Zr3TiP2Se4 (space group Pm, no. 6) | r2SCAN+D3(BJ) | atomic volume 21 Å3/atom
alpha-GeSe (space group Pnma, no. 62), +1% [010] uniaxial strain | rVV10 | atomic volume 25 Å3/atom [observed: unstrained GeSe (Pnma): volume = 22.57 Å³/atom (diffraction)]
Ba2HgO2Br2 (space group C2/m, no. 12) | r2SCAN+D4 | atomic volume 26 Å3/atom
Ga2AlN3 (space group P-3m1, no. 164) | DFT-PBEsol | atomic volume 9 Å3/atom
half-Heusler ZrIrAs | DFT-PBEsol | atomic volume 19 Å3/atom
Nb2Hf2GeSi (space group P4mm, no. 99) | DFT (r2SCAN) | atomic volume 18 Å3/atom
Ta4Mo (space group R-3m, no. 166) | DFT (r2SCAN) | atomic volume 17 Å3/atom
In2BP2Sb (space group P3m1, no. 156) | vdW-DF-cx | atomic volume 24 Å3/atom
YVOSe2 (space group C2/m, no. 12) | MACE-MPA-0 (machine-learned potential) | atomic volume 19 Å3/atom
Be2SeTe (space group I-42d, no. 122) | MACE-MPA-0+D3(BJ) (machine-learned potential) | atomic volume 20 Å3/atom
Rb2KAu3Bi2 (space group R-3m, no. 166), pressure: 2 GPa | CHGNet 0.3.0 (machine-learned potential) | atomic volume 31 Å3/atom
In3AlSb2As2 (space group R3m, no. 160), +2.4% (0001) biaxial strain | BEEF-vdW | atomic volume 33 Å3/atom
InAl4Sb5 (space group Cm) | AM05 | atomic volume 30 Å3/atom
InAlBAs3 (space group P3m1) | DFT-PBEsol | atomic volume 21 Å3/atom
CuCdAlS3 (space group Cm, no. 8), +2% (001) biaxial strain | DFT-PBEsol | atomic volume 20 Å3/atom
AlB2-type ScB2 (space group P6/mmm, no. 191) | DFT-PBEsol | atomic volume 10 Å3/atom [observed: volume = 10.08 Å³/atom (diffraction)]
V2Pd2C (space group R-3m, no. 166) | hybrid DFT (HSE06) | atomic volume 12 Å3/atom
Sr2TiAlO6 (space group Fm-3m, no. 225) | SCAN | atomic volume 11 Å3/atom
YScSe2 (space group Cm, no. 8) | DFT (r2SCAN) | atomic volume 22 Å3/atom
Pt2Ag (space group I4/mmm, no. 139) | r2SCAN+rVV10 | atomic volume 16 Å3/atom
WNbGeSi3 (space group Cm, no. 8) | SOGGA11 | atomic volume 15 Å3/atom
Ag2GaBS4 (space group I-4, no. 82) | PBEsol+D3 | atomic volume 18 Å3/atom
Co2SbAsSe2 (space group P21, no. 4) | PET-MAD-S 1.6 (machine-learned potential) | atomic volume 17 Å3/atom
AlCu (space group Cm, no. 8) | WC | atomic volume 13 Å3/atom [observed: AlCu (C2/m): volume = 14.03 Å³/atom (diffraction)]
Li2MgZnAs2 (space group P-4m2) | hybrid DFT (HSE06) | atomic volume 18 Å3/atom
Cs2AgBr (space group R3m, no. 160) | DFT (r2SCAN) | atomic volume 52 Å3/atom
CaZnGa6 (space group P4/mmm, no. 123) | hybrid DFT (HSE06) | atomic volume 19 Å3/atom
HfTi3 (space group P4/mmm) | DFT (r2SCAN) | atomic volume 19 Å3/atom
La2Co4Si3Ge (space group Amm2, no. 38) | DFT (r2SCAN) | atomic volume 16 Å3/atom
Mg2CuInSe4 (space group Cm, no. 8) | HSE12s | atomic volume 26 Å3/atom
ZrSSe (space group P21/m, no. 11), +0.75% (100) biaxial strain | rVV10 | atomic volume 25 Å3/atom
Mo3WTe8 (space group P-6m2) | r2SCAN+rVV10 | atomic volume 28 Å3/atom